DFT results

crystal, space group, functional, result, observed
F3RbSn, "R3c, rhombohedral", rev-vdW-DF2, mean atomic volume 20.9 Å^3/atom, "F3RbSn (P21/c): volume 20.64 Å³/atom (296 K, diffraction)"
AgBa2O3, "Immm, orthorhombic", r²SCAN, formation energy -2.05 eV atom⁻¹, -
B2CrSiW4, "I4/mcm, tetragonal", r²SCAN, mean atomic volume 12.1 Å^3/atom, -
HSTl, "P2_1/m, monoclinic", HSE, formation energy -0.26 eV atom⁻¹, -
Sc3C2Cl, P-3m1, rev-vdW-DF2, mean atomic volume 14.8 Å^3/atom, -
SrCaAl4, F-43m, r²SCAN, magnetic moment 0.00 Bohr magnetons per atom, -
BeGaNi2, "Fm-3m, cubic", r²SCAN, mean atomic volume 10.5 Å^3/atom, -
ScZrInN, P-3m1, r²SCAN, mean atomic volume 17.4 Å^3/atom, -
KO5SiTa, "Pna2_1, orthorhombic", HSE, calculated E_gap 5.75 eV, -
cesium hexafluorostannate, "P-3m1, trigonal", r²SCAN, calculated Kane energy at the minimum direct band gap 0.00 eV, -
Na3RhSi, "P4/nmm, tetragonal", r²SCAN, ρ 2.56 g/cm³; formation energy with respect to competing phases 12 meV per atom; cohesive energy per atom 3.01 eV atom⁻¹; density of states at the Fermi level 0.33 per eV per atom, -
Mg4N5Re, "I4/m, tetragonal", HSE, calculated E_gap 0.64 eV, -
MgMoPt, "F-43m, cubic", r²SCAN, calculated E_gap 0.00 eV, -
AsAuNa2, "Cmcm, orthorhombic", HSE, calculated smallest direct gap 0.81 eV, -
double perovskite Ba2NbO6Sc, -, HSE, calculated E_gap 4.25 eV, -
potassium tetrafluorochlorate, "I4/mcm, tetragonal", HSE, calculated smallest direct gap 5.81 eV; ρ 2.40 g/cm³, -
Hg2BrF3, Cm, HSE06+D3, magnetic moment 0.00 Bohr magnetons per atom, -
Cu8Li15Si6, "P-3, trigonal", BEEF-vdW, mean atomic volume 14.0 Å^3/atom, -
Ag4BaMg2Si2, "P4/mmm, tetragonal", r²SCAN, electrical resistivity at 300 K 15.8 μΩ cm, -
AsNiRh, "P4/nmm, tetragonal", r²SCAN, ρ 10.01 g/cm³; formation energy with respect to competing phases -42 meV per atom; cohesive energy per atom 4.75 eV atom⁻¹; density of states at the Fermi level 0.14 per eV per atom, "density 10.19 g/cm³ (zaccariniite, Cu2Sb type, calculated from X-ray cell)"
Cs2Se3, "Cmc2_1, orthorhombic", "G₀W₀@r2SCAN, before the exciton", calculated G0W0 band gap without excitonic effects 2.28 eV, -
AcAlCaO4, "I4mm, tetragonal", "PBEsol, Reuss's bound at 300 K", Reuss-averaged bulk modulus at 300 K (PBEsol) 147 GPa, -
H5HfLiMg, "P3m1, trigonal", r²SCAN, "minimum plasma frequency over all directions 0.37 eV; largest principal value of the plasma frequency tensor 4.44 eV; RMS Fermi velocity vF,rms 7.44 10⁵ m/s; resistivity × mean free path (ρλ) 27.8 10⁻¹⁶ Ω m²; minimum ρλ over the transport axes 18.6 10⁻¹⁶ Ω m²; spin polarization of the current (negative for minority spin) 0.0 %", -
AgC4N3, R-3c, HSE, calculated E_gap 3.95 eV, -